Simulation summary

Q: What does r²SCAN+rVV10 give for a neutral vacant Pt site in zirconium platinum silicide (ZrPtSi) (space group Pnma) (24-atom cell)?
A: The calculated energy gap between occupied and unoccupied states is 0.000 eV.

Q: What does HSE06@PBE give for an isolated sheet of tungsten molybdenum telluride (WMoTe4) (space group Pmma) (2 layers)?
A: The calculated min. direct gap is 1.481 eV.

In the lab, NbOI2 (C2) shows an optical gap of 1.74 eV (nanostructure, 100 nm, optical absorption).
Task: estimate the PBE+D3(BJ) result for niobium oxide diiodide (space group C2).
Answer: calculated bandgap 0.74 eV

Q: What does vdW-DF2 give for Pt4Se4TeS3 (space group P3m1) (remark: doubtful: it includes the strain energy of another functional's geometry)?
A: The ΔHf is -0.16 eV atom⁻¹.